Computed values

Measurements on unstrained ZrO2 (phase not stated) find a band gap of 5.8 eV (indirect). Within PBE0@PBE, anatase-type zirconium dioxide (under uniaxial strain of -2.25% in the [001] direction) is found to have a calculated bandgap energy of 6.50 eV.
Within GGA-PBEsol, SbAl5PAs5 [#8] is found to have a calculated bandgap energy of 0.17 eV.
Experiment gives ZnIn2Se4 (I-4) a band gap of 1.82 eV. Within PBE0@PBE, defect chalcopyrite zinc indium selenide is found to have a calculated bandgap energy of 2.38 eV.
copper zinc tin sulfide (Cu2ZnSnS4) [#82] was studied in GGA-PBE (remark: doubtful: the gap is so narrow that the bands may be crossed or inverted), where its calculated bandgap energy equals 0.08 eV.
NiCoGeSi [#4] was studied in DFT-LDA, where its calculated bandgap energy equals 0.00 eV.
Mo3Nb [#65] (+2% [010] uniaxial strain, lateral dimensions fixed) was studied in optB88-vdW, where its calculated bandgap energy equals 0.00 eV.
Si3C2Sn [P3m1] (at 8 GPa) was studied in r2SCAN+rVV10, where its calculated bandgap energy equals 0.00 eV.
Within DFT-LDA, AlGaSb2 [#115] is found to have a calculated bandgap energy of 0.35 eV.
Within r2SCAN+rVV10, Bi2SnZn [#160] is found to have a calculated bandgap energy of 0.00 eV.
O3-NaCoO2 [R-3m] was studied in HSE, where its calculated bandgap energy equals 4.02 eV.
In4SbBi3 [#51] (Pmma site ordering, fraction of unlike pairs = 25%) was studied in HSE, where its calculated bandgap energy equals 0.00 eV.
As measured, ZnS (P63mc) has a band gap of 3.85 eV (4H). 4H-zinc sulphide (P63mc (form 2) before relaxation) was studied in GGA-PBE, where its calculated bandgap energy equals 2.25 eV.
In experiments on AlGa2N3 (alloy, P63mc), the band gap is 4.09 eV (film, photoluminescence peak). Within WC, AlGa2N3 [Cmc21] (+3.6% uniaxial strain along [010]) is found to have a calculated bandgap energy of 2.41 eV.
In the lab, ZnTe (cubic, F-43m) shows a band gap of 2.28 eV (300 K, direct). Within HSE, zinc telluride (ZnTe) [#194] is found to have a calculated bandgap energy of 0.00 eV.
In the lab, unstrained SiC (2H, P63mc) shows a band gap of 3.2 eV. wurtzite silicon carbide (under uniaxial strain of -1.5% in the [11-20] direction) was studied in GLLB-SC, where its calculated bandgap energy equals 3.62 eV.
Experiment gives unstrained Mg (P63/mmc) a band gap of 0 eV (a metal, no gap). Within DFT-LDA, hcp magnesium metal (under uniaxial strain of +1.5% in the [11-20] direction) is found to have a calculated bandgap energy of 0.00 eV.
BaK2Si4 [#46] was studied in HSE03, where its calculated bandgap energy equals 1.50 eV.
potassium hydride (KH) [#225] was studied in GGA-PBEsol, where its calculated bandgap energy equals 3.25 eV.
Within HSE06@PBE, SnGeSi2O8 [#6] (+2% biaxial strain parallel to (010)) is found to have a calculated bandgap energy of 3.60 eV.
Within GGA-PBE, In2GeHfO7 [#8] is found to have a calculated bandgap energy of 2.42 eV.
Within HSE06@PBE, AlGaN2 [#156] (+2% (0001) biaxial strain, out-of-plane dimension fixed) is found to have a calculated bandgap energy of 3.86 eV.
Within HSE06@PBE, SnGe2Si3N8 [Pm] (+1.2% biaxial strain in the (001) plane) is found to have a calculated bandgap energy of 3.91 eV.
Within GGA-PBE, Ti2SO [#44] (under uniaxial strain of -2% in the [100] direction) is found to have a calculated bandgap energy of 0.00 eV.
When unstrained MgSiN2 (Pna21) is measured, the band gap is 5.6 eV (X-ray emission and absorption). magnesium silicon nitride (MgSiN2) [#156] (in the unit cell of MgGeN2) was studied in r²SCAN, where its calculated bandgap energy equals 1.56 eV.
A 2D form of Sn4S5Se3 was studied in HSEsol, where its calculated bandgap energy equals 1.75 eV.
Within r²SCAN, PtPdSi2 [#26] (in the unit cell of PdNiSi2) is found to have a calculated bandgap energy of 0.00 eV.
Within HSE06@PBE, InGaSSe [P-6m2] (+2% biaxial strain in the (0001) plane, other dimensions held) is found to have a calculated bandgap energy of 0.95 eV.
CeC [Fm-3m] (on the lattice of CeN) was studied in GGA-PBEsol, where its calculated bandgap energy equals 0.00 eV.
A 2D form of BiSbI6 was studied in HSE, where its calculated bandgap energy equals 2.92 eV.
SnSi9 [#160] was studied in GFN1-xTB (tight binding) (remark: doubtful: the gap is so narrow that the bands may be crossed or inverted), where its calculated bandgap energy equals 0.11 eV.
AlSc3O6 [#146] was studied in GGA-PBE, where its calculated bandgap energy equals 4.37 eV.
MoTi4N5 [#12] (-3% (001) biaxial strain, out-of-plane dimension fixed) was studied in DFT-LDA, where its calculated bandgap energy equals 0.00 eV.